First-principles data

When Ca3Hf2O7 (Ccce) is calculated with G0W0 with spin-orbit coupling, the theoretical band gap is 6.18 eV.
When magnesium sulphide (F-43m) is calculated with HSE06, the theoretical band gap is 4.53 eV.
When Cs2ZrSe3 (Cmcm) is calculated with HSE06, the theoretical band gap is 2.14 eV.
When FePd5N (Cmmm) is calculated with r2SCAN, the theoretical band gap is 0.00 eV.
We ran GW (G₀W₀@HSE06) on Ca5Al2Sb6 (Pbam) and found that its theoretical band gap is 0.90 eV. Experimentally, it has an optical gap of 0.65 eV (Ca5Ga2As6 type, optical absorption).
When BaLa2O4 (Fd-3m) is calculated with HSE06, the theoretical band gap is 4.86 eV.
We ran HSE06 on magnesium hafnate (R-3) and found that its theoretical band gap is 6.77 eV.
When C5H11PN2F4 (P-1) is calculated with HSE06, the theoretical band gap is 5.01 eV.
When P4Se5 (Pna2_1) is calculated with G0W0 with spin-orbit coupling, the theoretical band gap is 2.81 eV.
When Cd2Si2As3P (C2) is calculated with GW (G₀W₀@r2SCAN), the theoretical band gap is 1.81 eV.
We ran r2SCAN on tetraboron carbide (Cm) and found that its theoretical band gap is 3.22 eV. As measured, B4C (R-3m) has a band gap of 2.09 eV (optical measurements).
We ran r2SCAN on barium zinc oxysulfide (Cmcm) and found that its theoretical band gap is 2.69 eV. As measured, BaZnOS (Cmcm) has an optical gap of 3.9 eV (give or take 0.3, at an unstated temperature, by diffuse-reflectance spectroscopy).
We ran r2SCAN on Y2Hf2N3 (R-3m) and found that its theoretical band gap is 0.00 eV.
When Be2TeSe (P-4m2) is calculated with GW (G₀W₀@HSE06), the theoretical band gap is 3.38 eV.
We ran HSE06 on chalcopyrite zinc silicon diphosphide and found that its theoretical band gap is 1.99 eV. In the lab, ZnSiP2 (I-42d) shows a band gap of 2.07 eV (chalcopyrite, pseudodirect).
We ran HSE06 on MgCd2Te3 (Cc) and found that its theoretical band gap is 2.15 eV.
When rocksalt silver monofluoride is calculated with r2SCAN, the theoretical band gap is 0.00 eV. When AgF (Fm-3m) is measured, the band gap is 2.8 eV (rocksalt, indirect).
When Ca2Mg5Si8O22F2 (C2/m) is calculated with r2SCAN, the theoretical band gap is 5.98 eV.
We ran HSE06 on Ti3Sn7O20 (Cmmm) and found that its theoretical band gap is 3.70 eV.
We ran r2SCAN on perovskite CaRhO3 and found that its theoretical band gap is 0.00 eV.
We ran HSE06 on Ba2CaMgAl2F14 (C2/c) and found that its theoretical band gap is 9.75 eV.
When Hg3In2S6 (R3) is calculated with HSE06, the theoretical band gap is 1.51 eV.
When CsK(OH)2 (I4/mcm) is calculated with r2SCAN+rVV10, the theoretical band gap is 4.33 eV.
We ran r2SCAN on MoMnP (Pnma) and found that its theoretical band gap is 0.00 eV.
When ordered Sr0.5Ca0.5H2 (Pnma) is calculated with HSE06, the theoretical band gap is 4.06 eV.
We ran GW (G₀W₀@HSE06) on Rb2Ge2Se5 (C2/c) and found that its theoretical band gap is 3.46 eV.
We ran HSE06 on LaBi2O4Cl (P4/mmm) and found that its theoretical band gap is 2.20 eV. Measurements on LaBi2O4Cl (P21/c) find a band gap of 2.79 eV (powder, optical absorption edge).
When Zn2GeSiN4 (P21) is calculated with GW (G₀W₀@HSE06), the theoretical band gap is 4.74 eV.
When FeSb2 (Pnnm) (no spin) is calculated with r2SCAN, the theoretical band gap is 0.11 eV. Experiment gives FeSb2 (marcasite, Pnnm) a band gap of 0.03 eV (single crystal, electrical resistivity).
When RbCdGeAs2 (P-1) is calculated with DD-RSH-CAM with spin-orbit coupling, the theoretical band gap is 1.52 eV.
When Sr2BN2Br (R-3m) is calculated with DD-RSH-CAM with spin-orbit coupling, the theoretical band gap is 4.85 eV.
We ran HSE06 on CaMgF4 (C2/c) and found that its theoretical band gap is 9.29 eV.